1. barium lanthanum ruthenium oxide Ba2LaRuO6 (R-3, No. 148), +0.75% biaxial strain in the (0001) plane: DFT-HSE06 (remark: not the ground state) maximum local spin moment 1.891 μB, strain-induced change in total energy 1.045 meV per atom, half-trace of the in-plane stress tensor (compression negative) 1.451 GPa; vs measured: unstrained Ba2LaRuO6 (P-1): ordered moment 1.96 μB (powder, for Ru, neutron diffraction)